First-principles data

With PET-OMat-S (machine-learned potential), we obtain for ZnRh4Sc2Ge [R-3m] a B0 of 159 GPa.

Calculations on Ru6TaHf2Sc3 [Cmmm] with PBEsol yield a B0 of 192 GPa.

With HSE06, we obtain for Ta2Ge [I4/mmm] (at the lattice parameters of Ta2Sn) a B0 of 124 GPa.

With PBEsol, we obtain for Pb5InAg [P4/mmm] a B0 of 44 GPa.

With r²SCAN, we obtain for IrSr2Ge [R3m] a B0 of 29 GPa.

With PET-MAD-S 1.6 (machine-learned potential), we obtain for BiZr2As [R-3m] a B0 of 93 GPa.

Calculations on NaCdF3 [Pm-3m] with PBEsol+D3(BJ) yield a B0 of 67 GPa.

With PET-OMat-S (machine-learned potential), we obtain for GaFe5 [P4/mmm] (at the lattice parameters of Fe5Si) a B0 of 132 GPa.

Calculations on C7H8N4Se [P2_1] with r²SCAN+D3(BJ) yield a B0 of 11 GPa.

Calculations on HfCuGa [P-62m] with HSE06 yield a B0 of 136 GPa.

Calculations on Ni3Sn-type SnMn3 with r²SCAN yield a B0 of 58 GPa. In experiments on it, the bulk modulus is 64.5 GPa (hexagonal kagome, antiferromagnetic, single crystal, 300 K, resonant ultrasound spectroscopy).

With MACE-MPA-0 (machine-learned potential), we obtain for Sn2GaAu2 [Cmc2_1] a B0 of 53 GPa.

With PET-OMat-S (machine-learned potential), we obtain for Bi2ZrTi3P2 [P3m1] (at the lattice parameters of Hf3ZrBi2P2) a B0 of 64 GPa.

With HSE06, we obtain for Sn3Cu2Ni2 [Amm2] a B0 of 92 GPa.

With HSE06, we obtain for Zr2Ti2BiSb [I4mm] a B0 of 120 GPa.

Calculations on TaAs (tantalum arsenide) [Fm-3m] with SOGGA11 yield a B0 of 153 GPa.

With HSE06, we obtain for Ir2Ca3Sr2 [C2/m] a B0 of 34 GPa.

With PBEsol, we obtain for Cd3Mg2SSe4 [Imm2] a B0 of 52 GPa.

With MACE-MPA-0 (machine-learned potential), we obtain for BiSnPdSb [Pm] (remark: doubtful: it relaxed to a cell whose proportions differ from the given one's by over 8%) a B0 of 48 GPa.

Calculations on NiCoY2 [P4/mmm] with HSE06 yield a B0 of 65 GPa.

With PBEsol, we obtain for Pt3Mo [Pm-3m] a B0 of 278 GPa.

With PBEsol, we obtain for CoFe2Mn [I4/mmm] (remark: doubtful) a B0 of 187 GPa.

With LDA, we obtain for InCo [Pm-3m] a B0 of 164 GPa.

With SevenNet-0 (machine-learned potential), we obtain for AlRh6Zr [P4/mmm] a B0 of 196 GPa.